First-principles data

Within HSE06, an Al-for-In substitution in chalcopyrite AgInTe2 (10% Al-doped) is found to have a calculated width of the largest electronic gap close to EF of 1.079 eV and a calculated HOMO-LUMO energy gap ΔEHL of 1.079 eV. Experiment gives undoped AgInTe2 (I-42d) a band gap of 0.95 eV (300 K, thermal gap).
Neutral antisite Se on the Te sublattice in Mg1 Se1 Te1 Zn1 (R3m) (simulation box of 28 atoms) was studied in HSE06, where its calculated width of the largest electronic gap close to EF equals 1.607 eV and its calculated HOMO-LUMO energy gap ΔEHL equals 1.607 eV.
Within HSE06, a P-for-Te substitution (site 1 of 3) in Cd2 Hg2 S1 Te3 (Pmm2) (1-in-12 replacement) (remark: doubtful: a missing or small moment may come from starting with too little spin, or none) is found to have a calculated width of the largest electronic gap close to EF of 0.557 eV and a calculated HOMO-LUMO energy gap ΔEHL of 0.000 eV.
I substituting for S (site 2 of 2) in SiS2 (P21/c) (1 in 24) was studied in RS-DDH (remark: doubtful), where its calculated width of the largest electronic gap close to EF equals 2.174 eV.
Within HSE06, a Sc-for-Te substitution in O2 Te1 (C2/c) (1-in-8 replacement) is found to have a calculated width of the largest electronic gap close to EF of 3.537 eV and a calculated HOMO-LUMO energy gap ΔEHL of 0.000 eV. In experiments on undoped O2 Te1 (amorphous), the optical gap is 3.79 eV (bulk glass).
A N-for-O substitution (3-fold site) in Al1 In2 O6 Sc1 (C2/m) (1-in-24 replacement) was studied in HSE06, where its calculated width of the largest electronic gap close to EF equals 3.200 eV, its calculated HOMO-LUMO energy gap ΔEHL equals 3.200 eV, its M_tot per cell equals 1 Bohr magnetons and its maximum spin magnetic moment on a single atom equals 0.730 Bohr magnetons.
A Cl-for-S substitution (site 2 of 3) in Cu2 Mg1 S4 Si1 (Pmn21) (1-in-16 replacement) was studied in HSE06, where its calculated width of the largest electronic gap close to EF equals 1.563 eV, its calculated HOMO-LUMO energy gap ΔEHL equals 1.563 eV, its M_tot per cell equals 1 Bohr magnetons and its maximum spin magnetic moment on a single atom equals 0.280 Bohr magnetons. Experimentally, undoped Cu2 Mg1 S4 Si1 (orthorhombic, Pmn21) has a band gap of 3.2 eV.
A Hg-for-Cd substitution in hexagonal CdSe (1-in-18 replacement) was studied in PBEsol+D3(BJ), where its calculated width of the largest electronic gap close to EF equals 0.557 eV and its calculated HOMO-LUMO energy gap ΔEHL equals 0.557 eV. In experiments on undoped CdSe (hexagonal, P63mc), the band gap is 1.74 eV.
Ba1 O8 Sr1 W2 (I-4m2) was studied in HSE06, where its calculated width of the largest electronic gap close to EF equals 6.201 eV and its calculated HOMO-LUMO energy gap ΔEHL equals 6.201 eV.
A Pb-for-Ga substitution (site 2 of 2) in Ca1 Ga4 O7 (C2/c) (1-in-8 replacement) was studied in LDA (remark: doubtful: the moment doesn't fit the electron count, so bands are partly filled on this k-mesh), where its calculated width of the largest electronic gap close to EF equals 1.496 eV and its calculated HOMO-LUMO energy gap ΔEHL equals 0.000 eV.
A neutral Zr vacancy in Se6 Sn2 Zr1 (P-3m1) (simulation box of 36 atoms) was studied in HSE06+D3(BJ), where its calculated width of the largest electronic gap close to EF equals 0.611 eV and its calculated HOMO-LUMO energy gap ΔEHL equals 0.021 eV.
A Se-for-N substitution (site 2 of 2) in orthorhombic MgSiN2 (3.12% Se-doped) was studied in HSE06, where its calculated width of the largest electronic gap close to EF equals 2.955 eV, its calculated HOMO-LUMO energy gap ΔEHL equals 1.829 eV, its M_tot per cell equals 1 Bohr magnetons and its maximum spin magnetic moment on a single atom equals 0.088 Bohr magnetons. When undoped MgSiN2 (wurtzite-type superstructure, orthorhombic, Pna21) is measured, the band gap is 5.6 eV (powder, X-ray absorption and emission spectroscopy).
A Tl-for-In substitution in In1 O3 Y1 (P63cm) (1-in-6 replacement) was studied in HSE06, where its calculated width of the largest electronic gap close to EF equals 3.238 eV and its calculated HOMO-LUMO energy gap ΔEHL equals 3.238 eV. Measurements on undoped In1 O3 Y1 (P63cm) find a band gap of 3.8 eV (powder, diffuse reflectance edge).
Ag1 C1 N1 O1 (Cmcm) was studied in HSE06+D3(BJ), where its calculated width of the largest electronic gap close to EF equals 3.482 eV and its calculated HOMO-LUMO energy gap ΔEHL equals 3.482 eV. In the lab, Ag1 C1 N1 O1 (Cmcm) shows an optical gap of 4.0 eV (optical).
A K-for-Na substitution (site 3 of 3) in Na5 Np1 O6 (C2/m) (1-in-15 replacement) was studied in DD-RSH-CAM, where its calculated width of the largest electronic gap close to EF equals 5.638 eV and its calculated HOMO-LUMO energy gap ΔEHL equals 5.638 eV.
Within r2SCAN+rVV10, S substituting for O (site 1 of 3) in CuB2SnO6 (P-1) (1 in 18) is found to have a calculated width of the largest electronic gap close to EF of 1.448 eV and a calculated HOMO-LUMO energy gap ΔEHL of 0.774 eV.